Calculated properties

Within DD-RSH-CAM, S39 Si20 (P1) is found to have a calculated excess of the least direct gap over the band gap by DD-RSH-CAM of 0.12 eV.
Within G0W0 with spin-orbit coupling, As1 Ga2 Ge2 Te1 (P-3m1) is found to have a calculated band gap of 0.7 eV.
barium hexatitanate (P-1) was studied in r2SCAN meta-GGA, where its volume equals 12 Å³/atom. When it is measured, the volume is 11.44 Å³/atom (diffraction).
Ge1 Mn1 Pa1 (Pnma) was studied in r2SCAN meta-GGA, where its density equals 10.46 g/cm³, its cohesive energy equals 4.92 eV/atom and its states at Fermi level equals 0.675 per eV per atom.
Within r2SCAN+rVV10, the (110) surface of LiAlC (F-43m) is found to have a surface energy of 1.8 J/m2.
Ge3 S1 Se4 (C2/m) was studied in r2SCAN+rVV10, where its mean surface energy of the equilibrium shape equals 0.17 J/m², its share of the equilibrium shape on its main form of face equals 29 %, its flatness of the equilibrium shape equals 1.47, its elongation of the equilibrium shape equals 1.45 and its formation energy of a 5 nm particle equals -0.129 eV per atom.
Within r2SCAN meta-GGA, B3 Ba2 C15(0001) surface (P63/mmc) is found to have a work function of 2.1 eV.
The (11-23) surface of Ga3O3(PO4) (R3m) was studied in r2SCAN meta-GGA (remark: may be polar), where its surface energy equals 1.4 J/m2.